tetragonal MnCoFe2 [P4/mmm], 3 + 3 superlattice | PBEsol | crystallographic density D_x: 8.651 g/cm³ | average nearest-neighbor distance: 2.409 Å | lattice parameter along the a axis: 2.785 Å | cell length c: 16.75 Å | mean separation ⟨d⟩ between cobalt and its 8 closest neighbors: 2.420 Å | mean separation ⟨d⟩ between manganese and its 8 closest neighbors: 2.408 Å
orthorhombic LiIr2Sn2 [Pmmn] | r2SCAN | crystallographic density D_x: 11.53 g/cm³ | average nearest-neighbor distance: 2.644 Å | lattice parameter along the a axis: 4.341 Å | cell length b: 4.380 Å | cell length c: 9.524 Å | mean separation ⟨d⟩ between lithium and its 12 closest neighbors: 2.903 Å
monoclinic Ca4AgAuO6 [C2/m], 1 + 1 superlattice | r2SCAN | crystallographic density D_x: 5.656 g/cm³ | average nearest-neighbor distance: 2.204 Å | lattice parameter along the a axis: 10.37 Å | cell length b: 4.652 Å | cell length c: 6.945 Å | conventional unit-cell parameter β: 100.5 degrees
orthorhombic ordered Mo0.5W0.5Cr2 [Pmma], 2 + 2 superlattice | r2SCAN | crystallographic density D_x: 10.51 g/cm³ | average nearest-neighbor distance: 2.523 Å | lattice parameter along the a axis: 4.776 Å | cell length b: 4.776 Å | cell length c: 6.756 Å | mean separation ⟨d⟩ between tungsten and its 16 closest neighbors: 2.832 Å
tetragonal ordered Cr2Al0.5Ga0.5 [P4/mmm], 1 + 1 superlattice | r2SCAN (remark: doubtful) | crystallographic density D_x: 6.280 g/cm³ | average nearest-neighbor distance: 2.560 Å | lattice parameter along the a axis: 3.022 Å | cell length c: 8.824 Å | mean separation ⟨d⟩ between aluminum and its 14 closest neighbors: 2.779 Å | mean separation ⟨d⟩ between gallium and its 14 closest neighbors: 2.776 Å
tetragonal La2Pd4Sb2AsP [P-4m2], 1 + 1 superlattice | r2SCAN | crystallographic density D_x: 8.347 g/cm³ | average nearest-neighbor distance: 2.713 Å | lattice parameter along the a axis: 4.564 Å | cell length c: 10.05 Å | mean separation ⟨d⟩ between phosphorus and its 4 closest neighbors: 2.490 Å | mean separation ⟨d⟩ between arsenic and its 4 closest neighbors: 2.490 Å
Sr2CaMgPb2 [P21/c], 2 + 2 superlattice | r2SCAN | crystallographic density D_x: 5.465 g/cm³ | average nearest-neighbor distance: 3.189 Å | lattice parameter along the a axis: 10.18 Å | cell length b: 9.340 Å | cell length c: 8.364 Å | conventional unit-cell parameter β: 90.28 degrees
NbMoS4 [R3m], 2 + 2 superlattice | r2SCAN+D3(BJ) | crystallographic density D_x: 4.745 g/cm³ | average nearest-neighbor distance: 2.436 Å | lattice parameter along the a axis: 3.253 Å | cell length c: 72.64 Å | mean separation ⟨d⟩ between molybdenum and its 6 closest neighbors: 2.419 Å | mean separation ⟨d⟩ between niobium and its 6 closest neighbors: 2.453 Å
LaYScGaC [Pmm2], 2 + 2 superlattice | PBEsol | crystallographic density D_x: 5.360 g/cm³ | average nearest-neighbor distance: 2.526 Å | lattice parameter along the a axis: 4.488 Å | cell length b: 4.872 Å | cell length c: 10.04 Å | mean separation ⟨d⟩ between yttrium and its 2 closest neighbors: 2.411 Å
monoclinic Mo2Fe3Co2Ni3 [Pm], 1 + 1 superlattice | PBEsol | crystallographic density D_x: 9.526 g/cm³ | average nearest-neighbor distance: 2.481 Å | lattice parameter along the a axis: 5.655 Å | cell length b: 3.559 Å | cell length c: 5.659 Å | conventional unit-cell parameter β: 90.05 degrees
tetragonal WMoRuRh [P4mm], 3 + 3 superlattice | r2SCAN | crystallographic density D_x: 13.70 g/cm³ | average nearest-neighbor distance: 2.737 Å | lattice parameter along the a axis: 2.751 Å | cell length c: 23.26 Å | mean separation ⟨d⟩ between rhodium and its 12 closest neighbors: 2.753 Å | mean separation ⟨d⟩ between ruthenium and its 12 closest neighbors: 2.742 Å
tetragonal GdZr2Pd2 [I4/mmm] | PBEsol | crystallographic density D_x: 8.257 g/cm³ | average nearest-neighbor distance: 2.789 Å | lattice parameter along the a axis: 4.596 Å | cell length c: 10.52 Å | mean separation ⟨d⟩ between gadolinium and its 18 closest neighbors: 3.547 Å
trigonal Mg2Y3Zn [P-3m1] | r2SCAN | crystallographic density D_x: 4.079 g/cm³ | average nearest-neighbor distance: 3.189 Å | lattice parameter along the a axis: 5.260 Å | cell length c: 6.469 Å | mean separation ⟨d⟩ between zinc and its 8 closest neighbors: 3.201 Å
CuPt-ordered Al0.5Ga0.5As | HSE06 | crystallographic density D_x: 4.474 g/cm³ | average nearest-neighbor distance: 2.457 Å | lattice parameter along the a axis: 4.015 Å | cell length c: 19.66 Å | mean separation ⟨d⟩ between aluminum and its 4 closest neighbors: 2.456 Å
Mg2LaSmCu4 [P-6m2], 1 + 1 superlattice | PBEsol | crystallographic density D_x: 6.294 g/cm³ | average nearest-neighbor distance: 2.765 Å | lattice parameter along the a axis: 4.569 Å | cell length c: 8.639 Å | mean separation ⟨d⟩ between lanthanum and its 14 closest neighbors: 3.194 Å | mean separation ⟨d⟩ between samarium and its 14 closest neighbors: 3.128 Å
tetragonal Rb2MnCl4 [I4/mmm] | PBEsol (remark: not the ground state) | crystallographic density D_x: 3.067 g/cm³ | average nearest-neighbor distance: 2.707 Å | lattice parameter along the a axis: 4.991 Å | cell length c: 15.99 Å | average Cl nearest-neighbor distance: 2.492 Å [experiment: density 2.96 g/cm³ (K2NiF4 type, pycnometry), a = 5.049, c = 16.172 Å (X-ray powder diffraction)]
orthorhombic Pd3CuAgSb [Pmma], 2 + 2 superlattice | r2SCAN | crystallographic density D_x: 10.73 g/cm³ | average nearest-neighbor distance: 2.712 Å | lattice parameter along the a axis: 12.25 Å | cell length b: 3.756 Å | cell length c: 8.239 Å | mean separation ⟨d⟩ between silver and its 12 closest neighbors: 2.854 Å
monoclinic Pb3SnS2Te2 [Cm] | r2SCAN | crystallographic density D_x: 7.229 g/cm³ | average nearest-neighbor distance: 2.906 Å | lattice parameter along the a axis: 14.99 Å | cell length b: 4.375 Å | cell length c: 7.494 Å | conventional unit-cell parameter β: 97.89 degrees
hexagonal KScO2 [P6_3/mmc] | HSE06 | crystallographic density D_x: 3.504 g/cm³ | average nearest-neighbor distance: 2.293 Å | lattice parameter along the a axis: 3.220 Å | cell length c: 12.25 Å | mean separation ⟨d⟩ between scandium and its 6 closest neighbors: 2.152 Å [experiment: KScO2 (α-NaFeO2 type, R-3m): density 3.46 g/cm³ (powder)]
tetragonal Mn4Al2InGa [P4/mmm], 2 + 2 superlattice | PBEsol | crystallographic density D_x: 6.983 g/cm³ | average nearest-neighbor distance: 2.632 Å | lattice parameter along the a axis: 3.888 Å | cell length c: 14.42 Å | mean separation ⟨d⟩ between indium and its 12 closest neighbors: 2.730 Å | mean separation ⟨d⟩ between gallium and its 12 closest neighbors: 2.639 Å
MoCoNi2 [P4/mmm] | PBEsol | crystallographic density D_x: 9.934 g/cm³ | average nearest-neighbor distance: 2.476 Å | lattice parameter along the a axis: 3.502 Å | cell length c: 3.711 Å | mean separation ⟨d⟩ between molybdenum and its 12 closest neighbors: 2.526 Å
trigonal ordered GaSb0.5As0.5 [P3m1], 4 + 4 superlattice | r2SCAN | crystallographic density D_x: 5.412 g/cm³ | average nearest-neighbor distance: 2.528 Å | lattice parameter along the a axis: 4.165 Å | cell length c: 27.46 Å | mean separation ⟨d⟩ between arsenic and its 4 closest neighbors: 2.511 Å | mean separation ⟨d⟩ between antimony and its 4 closest neighbors: 2.609 Å
Ni2In-type Zr2Al | r2SCAN | crystallographic density D_x: 5.641 g/cm³ | average nearest-neighbor distance: 2.874 Å | lattice parameter along the a axis: 4.898 Å | cell length c: 5.936 Å | mean separation ⟨d⟩ between zirconium and its 11 closest neighbors: 3.103 Å [experiment: a = 4.894, c = 5.928 Å (hexagonal); Zr2Al (phase not stated): density 5.654 g/cm³ (X-ray density)]
tetragonal ZrTiNb4Cd2 [P-4m2], 1 + 1 superlattice | r2SCAN | crystallographic density D_x: 8.107 g/cm³ | average nearest-neighbor distance: 2.717 Å | lattice parameter along the a axis: 5.289 Å | cell length c: 5.385 Å | mean separation ⟨d⟩ between titanium and its 14 closest neighbors: 3.074 Å | mean separation ⟨d⟩ between zirconium and its 14 closest neighbors: 3.097 Å
tetragonal Mn2CoRhZn4 [P4/mmm], 2 + 2 superlattice | PBEsol | crystallographic density D_x: 8.643 g/cm³ | average nearest-neighbor distance: 2.602 Å | lattice parameter along the a axis: 3.705 Å | cell length c: 14.93 Å | mean separation ⟨d⟩ between cobalt and its 12 closest neighbors: 2.602 Å | mean separation ⟨d⟩ between rhodium and its 12 closest neighbors: 2.650 Å
trigonal Ti6AlSn [P-3m1], 2 + 2 superlattice | r2SCAN | crystallographic density D_x: 5.215 g/cm³ | average nearest-neighbor distance: 2.853 Å | lattice parameter along the a axis: 5.824 Å | cell length c: 9.386 Å | mean separation ⟨d⟩ between tin and its 12 closest neighbors: 2.915 Å | mean separation ⟨d⟩ between aluminum and its 12 closest neighbors: 2.879 Å
orthorhombic CaCo2Ga2 [Fddd] | r2SCAN | crystallographic density D_x: 5.819 g/cm³ | average nearest-neighbor distance: 2.451 Å | lattice parameter along the a axis: 5.434 Å | cell length b: 9.927 Å | cell length c: 12.59 Å | mean separation ⟨d⟩ between calcium and its 18 closest neighbors: 3.269 Å
monoclinic Cs2CAs2 [C2/m] | HSE06 | crystallographic density D_x: 3.433 g/cm³ | average nearest-neighbor distance: 2.399 Å | lattice parameter along the a axis: 7.704 Å | cell length b: 7.604 Å | cell length c: 7.378 Å | conventional unit-cell parameter β: 106.8 degrees
K2Al2SeS3 [Cm] | HSE06 | crystallographic density D_x: 2.997 g/cm³ | average nearest-neighbor distance: 2.636 Å | lattice parameter along the a axis: 16.01 Å | cell length b: 3.657 Å | cell length c: 6.327 Å | conventional unit-cell parameter β: 113.2 degrees
InSb [P4/nmm] | PBEsol | crystallographic density D_x: 7.132 g/cm³ | average nearest-neighbor distance: 3.007 Å | lattice parameter along the a axis: 4.807 Å | cell length c: 4.767 Å | mean separation ⟨d⟩ between antimony and its 4 closest neighbors: 3.007 Å [experiment: InSb (F-43m): density 5.775 g/cm³ (298 K)]
tetragonal FeCoGaGe [P4/nmm], 1 + 1 superlattice | PBEsol | crystallographic density D_x: 9.160 g/cm³ | average nearest-neighbor distance: 2.464 Å | lattice parameter along the a axis: 4.052 Å | cell length c: 5.679 Å | mean separation ⟨d⟩ between cobalt and its 8 closest neighbors: 2.483 Å | mean separation ⟨d⟩ between iron and its 8 closest neighbors: 2.465 Å
orthorhombic CoRhIn4 [Pmmm], 2 + 2 superlattice | r2SCAN | crystallographic density D_x: 8.486 g/cm³ | average nearest-neighbor distance: 2.684 Å | lattice parameter along the a axis: 2.967 Å | cell length b: 4.534 Å | cell length c: 18.07 Å | mean separation ⟨d⟩ between rhodium and its 10 closest neighbors: 2.780 Å